Simulation summary

DFT (r2SCAN) run on CaIrO3 (space group Cmcm) (remark: the magnetic order is undecided) finished: magnetic moment per atom = 0.0 Bohr magnetons per atom [expt.: saturation moment per atom 0.008 μB (polycrystal, 5 K, SQUID magnetometry)]
G₀W₀@r2SCAN (with r2SCAN's spin-orbit coupling added) run on selenious anhydride (space group #61) finished: theoretical spin-orbit-corrected G0W0 minimum direct gap = 4.20 eV, theoretical E_g,dir − E_g (G0W0+SOC) = 0.00 eV
hybrid DFT (HSE06) run on gadolinium hydride oxide (space group #62) finished: theoretical direct band gap = 4.47 eV, theoretical fundamental gap including spin–orbit effects = 3.84 eV
r2SCAN+rVV10 run on half-Heusler IrSnTa finished: ρ_calc = 13.87 g cm⁻³, energy above the lowest-energy combination of other phases = -167 meV/atom, E_coh per atom = 7.08 eV atom⁻¹
DFT (r2SCAN) run on Sn7GeO16 (space group Immm), (010) surface finished: E_surf = 1.3 J m⁻²
DFT (r2SCAN) run on GdO₄RbTi (space group #113) finished: modulus of rigidity (G) = 42 GPa, Young's modulus = 108 GPa
DFT (r2SCAN) run on yttrium indate (space group #185) finished: high-frequency dielectric constant = 4.05, lowest zone-center optical phonon frequency = 76 cm^-1, wavenumber of the highest vibrational mode at the Brillouin zone center with TO–LO splitting = 650 cm^-1
DFT (r2SCAN) run on NiIrAs2Se2 (space group P21) finished: ΔH_f = -0.4 eV atom⁻¹
DFT (r2SCAN) run on Cu3Ga (space group Pmmn), (001) surface finished: DFT-r2SCAN adsorption energy of atomic hydrogen = -0.26 eV, DFT-r2SCAN adsorption energy of atomic sulfur = -1.06 eV, hydrogen adsorption energy minus sulfur adsorption energy with the r2SCAN meta-GGA functional = 0.80 eV
DFT (r2SCAN) run on MgN₁₈Si₁₆SnTi₃₆ (space group #187) finished: ΔH_f = -1.3 eV atom⁻¹
DFT (r2SCAN) run on AuInPd₂(111) slab (space group #123) finished: E_surf = 1.2 J m⁻²
derived from a search for surface states (r2SCAN) run on Ba2Ge3SiO10 (space group C2/m) finished: surface band gap as a percentage of the bulk gap at the semi-local level = 100 %
DFT (r2SCAN) run on Ni₅Si₂Y (space group #71) finished: ΔH_f = -0.6 eV atom⁻¹
DFT (r2SCAN) run on wurtzite BP (space group P63mc), (11-20) surface finished: E_surf = 1.7 J m⁻²
r2SCANh run on CuMg₂₃Mo₇N₃₂Re (space group #8) finished: theoretical fundamental gap including spin–orbit effects = 2.53 eV
hybrid DFT (HSE06) run on Al₄C₄CaMg (space group #164) finished: theoretical direct band gap = 2.60 eV